DFT results

Formula & Symmetry & Method & Remark & Enthalpy of formation [eV atom⁻¹] & observed \\
\hline
BaZrO₃ (barium zirconium oxide) & R3̄c & MACE-MPA-0+D3(BJ) (machine-learned potential) & - & -3.5 & BaZrO3 (Pm-3m): formation enthalpy = -1780 kJ/mol (298 K, Barin's thermochemical tables) \\
IrCo₂Al₂Ga & I4/mmm & SevenNet-l3i5 (machine-learned potential) & - & -0.6 & - \\
SnZnTe₂ & P3m1 & r2SCAN+rVV10 & - & -0.3 & - \\
MgSc₄C₂S & P6̄m2 & hybrid DFT (HSE06) & doubtful: it includes the strain energy of another functional's geometry & -1.0 & - \\
ScZr4Tl & Cmmm & r2SCAN+rVV10 & - & -0.1 & - \\
GaAl₂BAs₄ & P3m1 & PET-MAD-S 1.6 (machine-learned potential) & - & -0.3 & - \\
half-Heusler TiCoAs & - & WC & doubtful: it includes the strain energy of another functional's geometry & -0.9 & - \\
Ti₂Nb₂CN₃ & P4mm & BLYP & doubtful: it includes the strain energy of another functional's geometry & -1.2 & - \\
Pb₂ZnSSe₂ & P3m1 & r2SCAN+rVV10+SOC & - & -0.5 & - \\
CaMg₇SeSTe₆ & Pm & DFT (r2SCAN) & - & -1.2 & - \\
HfW₂VC₄ & P4/mmm & TM & - & -0.3 & - \\
ordered InP₀.₁₂₅As₀.₈₇₅ & R3m & PET-OMat-S (machine-learned potential) & - & -0.2 & - \\
Zr₅NbC₂N₄ & P6̄m2 & hybrid DFT (HSE06) & doubtful: it includes the strain energy of another functional's geometry & -1.4 & - \\
ordered In₀.₅Al₀.₅As₀.₂₅P₀.₇₅ & P4̄m2 & DFT-PBEsol & - & -0.3 & - \\
Hf₃MoSe₅Te₃ & P3m1 & r2SCAN+rVV10 & - & -1.0 & - \\
CuAgIn & Cc & MS0 & - & 0.0 & - \\
zirconium sulfocarbide MAX phase & - & DFT-PBEsol & - & -1.5 & - \\
AuInSn & F4̄3m & DFT (r2SCAN) & - & -0.2 & - \\
ordered MgGeP₁.₅Sb₀.₅ & C2 & DFT-PBEsol & - & -0.2 & - \\
In₆N₂AsPSb₂ & Cm & DFT-PBEsol & - & 0.2 & - \\
Li₃VS₂Se₂ & Cmm2 & DFT (LDA) & doubtful: it includes the strain energy of another functional's geometry & -1.0 & - \\
BaAg₂Sn₂ & I4/mmm & PBEsol+D3(BJ) & - & -0.5 & - \\
Nb₈Tl & Fmmm & SevenNet-l3i5 (machine-learned potential) & - & 0.1 & - \\
Al₂B₄As₃Sb₃ & P3m1 & hybrid DFT (HSE06) & - & 0.0 & - \\
KYIn₂Cl₆ & R3 & DFT-PBEsol & - & -1.7 & - \\
ordered Ga₀.₂₅Al₀.₇₅As₀.₇₅Sb₀.₂₅ & P3m1 & DFT (LDA) & - & -0.3 & - \\
GeSn5C2 & Pmm2 & hybrid DFT (HSE06) & - & 0.7 & - \\
CuGa2AsS2 & I-4m2 & DFT (LDA) & - & -0.5 & - \\
SrRuCdH6 & Cm & MS2 & doubtful: it includes the strain energy of another functional's geometry & -0.3 & - \\
MnCoSe2 & P-4m2 & optB86b-vdW & doubtful & -0.3 & - \\
HfInS₂ & R3̄m & RPA@r2SCAN & - & -1.3 & - \\
Nb4B2SnAs & P-6m2 & TM & doubtful: it includes the strain energy of another functional's geometry & -0.7 & - \\